{"formula": "L12 Pt₃Ti", "case": "uniaxial strain ε = -1% along [111]", "xc": "r2SCAN meta-GGA", "length of lattice vector a [Å]": 3.915, "crystal density [g/cm³]": 17.52, "average nearest-neighbor distance [Å]": 2.757, "distance from titanium to the closest atom in its first coordination shell [Å]": 2.757, "maximum distance from Ti to its first-shell neighbors [Å]": 2.780, "⟨ε⊥⟩ [%]": 0.271, "expt.": "unstrained Pt3Ti (Pm-3m): a = 3.916 Å (experimental value quoted from earlier literature)"}
{"formula": "CoCr₃Nb₂", "sg": "R3̄m", "xc": "AM05", "DOS within ~0.2 eV of EF [states/eV per atom]": 1.570}
{"formula": "MgGeN₂", "sg": "R3̄m", "case": "biaxially strained by -2% in the (101̄0) plane", "xc": "DFT (PBEsol)", "strain-induced change in total energy [meV/atom]": 11.45, "mean in-plane stress (negative in compression) [GPa]": -9.961}
{"formula": "Sb₂SSe₂", "sg": "C2/m", "xc": "rVV10", "average volume per atom [Å³ per atom]": 28.1}
{"formula": "V₂ZrHf₃N₆", "sg": "P6̄m2", "case": "cell parameters taken from Hf₃ZrNb₂N₆", "xc": "MS-PBEl", "DOS within ~0.4 eV of EF [states/eV per atom]": 0.516}
{"formula": "TlKSeS", "sg": "Ima2", "case": "uniaxial strain ε = +2.25% along [010]", "xc": "DFT (PBEsol)", "lowest ω_opt(Γ) (< 0 if imaginary) [cm^-1]": 40.88}
{"formula": "Mo₄GeSn₃", "sg": "P4̄3m", "xc": "SCAN", "remark": "doubtful: it includes the strain energy of another functional's geometry", "E_form [eV/atom]": 1.45}
{"formula": "CsLiTiF6", "sg": "P312", "xc": "DFT (PBEsol)", "elastic-constant Debye temperature TD [K]": 240.9}
{"formula": "BaSiF6", "sg": "R-3", "xc": "r²SCAN+D3(BJ)-ATM", "calculated band gap [eV]": 8.55}
{"formula": "Cu₃FeSi₆N₆", "sg": "P3̄1m", "xc": "PET-OMat-S (machine-learned potential)", "average volume per atom [Å³ per atom]": 22.0}
{"formula": "HgTe", "sg": "F-43m", "case": "at 4 GPa", "xc": "TM", "calculated band gap [eV]": 0.00, "expt.": "HgTe (F-43m) at ambient pressure: band gap = 0 eV (a semimetal, at an unstated temperature)"}
{"formula": "Ga₂ScY", "sg": "Amm2", "xc": "r²SCAN+SOC", "E_form [eV/atom]": -0.72}
{"formula": "M'-TaLuO₄", "case": "biaxially strained by +1.2% in the (100) plane", "xc": "DFT (PBEsol)", "remark": "without LO-TO splitting", "highest-frequency Γ mode without LO–TO splitting [cm^-1]": 804}
{"formula": "PbCdCu₂S₄", "sg": "I4̄2m", "xc": "DFT (PBEsol)", "average volume per atom [Å³ per atom]": 21.5}
{"formula": "SnPd₂La₂", "sg": "Immm", "xc": "DFT (PBEsol)", "bulk modulus [GPa]": 87}
{"formula": "AgMg2GaSe4", "sg": "I-42m", "xc": "PET-OMAD-S (machine-learned potential)", "E_form [eV/atom]": -0.81}
{"formula": "MnCd₂I₅Cl", "sg": "Cm", "case": "uniaxial strain ε = -3% along [100]", "xc": "r²SCAN+rVV10", "remark": "without LO-TO splitting", "highest-frequency Γ mode without LO–TO splitting [cm^-1]": 210}
{"formula": "GaZn₃Mn₄Ge₄", "sg": "Amm2", "xc": "AM05", "remark": "doubtful: it includes the strain energy of another functional's geometry", "E_form [eV/atom]": -0.08}
{"formula": "KCs₃H₄O₄", "sg": "P1", "xc": "DFT (PBEsol)", "remark": "doubtful: it relaxed to a cell whose proportions differ from the given one's by over 8%", "longitudinal wave velocity of the polycrystalline aggregate [km s⁻¹]": 3.037, "vt (polycrystal) [km s⁻¹]": 1.631, "elastic-constant Debye temperature TD [K]": 212.2}
{"formula": "InAl3P2As2", "sg": "Amm2", "xc": "GLLB-SC", "calculated band gap [eV]": 1.89}
{"formula": "Ga₃In₂As₅", "sg": "Imm2", "xc": "PET-OMat-S (machine-learned potential)", "average volume per atom [Å³ per atom]": 26.0}
{"formula": "AuCuSc₁₀", "sg": "I4/mmm", "xc": "DFT (PBEsol)", "lowest ω_opt(Γ) (< 0 if imaginary) [cm^-1]": 45.09}
{"formula": "AlScN₂", "sg": "P4/mmm", "case": "biaxially strained by +1.6% in the (001) plane", "xc": "DFT (PBEsol)", "lowest ω_opt(Γ) (< 0 if imaginary) [cm^-1]": 116.7}
{"formula": "CdZnN₁₂", "sg": "P1", "xc": "r2SCAN meta-GGA", "length of lattice vector a [Å]": 5.576, "lattice parameter b [Å]": 6.233, "c-axis length [Å]": 7.342, "crystal density [g/cm³]": 2.723, "average nearest-neighbor distance [Å]": 1.297, "distance from zinc to the closest atom in its first coordination shell [Å]": 1.956}
{"formula": "A15 Nb3Ge", "sg": "Pm-3n", "case": "+1.5% uniaxial strain along [110]", "xc": "SevenNet-l3i5 (machine-learned potential)", "average volume per atom [Å³ per atom]": 17.5, "expt.": "unstrained Nb3Ge (Pm-3n): volume = 17.25 Å³/atom (diffraction)"}
{"formula": "CoTi₂", "sg": "I4/mmm", "case": "at 8 GPa", "xc": "HSE06 hybrid DFT", "calculated band gap [eV]": 0.00, "expt.": "CoTi2 (Fd-3m) at ambient pressure: band gap = 0 eV (a metal, no gap)"}
{"formula": "TlKI₂", "sg": "R3m", "xc": "r2SCAN meta-GGA", "CBM effective mass [m0]": 0.37}
{"formula": "Sc₂Se₃", "sg": "R3̄m", "xc": "PET-OMat-S+D3(BJ) (machine-learned potential)", "remark": "without LO-TO splitting", "highest-frequency Γ mode without LO–TO splitting [cm^-1]": 294}
{"formula": "Mg2Al2S3Te2", "sg": "P-3m1", "xc": "optB86b-vdW", "average volume per atom [Å³ per atom]": 24.0}
{"formula": "InAu₂PdSb₂", "sg": "P4̄m2", "xc": "r2SCAN meta-GGA", "E_form [eV/atom]": -0.04}
{"formula": "Sc2TaNbGe2", "sg": "P-4m2", "xc": "LAK", "calculated band gap [eV]": 0.00}
{"formula": "Nb₃B₄", "sg": "Immm", "case": "biaxially strained by -2.4% in the (100) plane", "xc": "HISS", "calculated band gap [eV]": 0.00, "expt.": "unstrained Nb3B4 (Immm): band gap = 0 eV (metallic, no gap)"}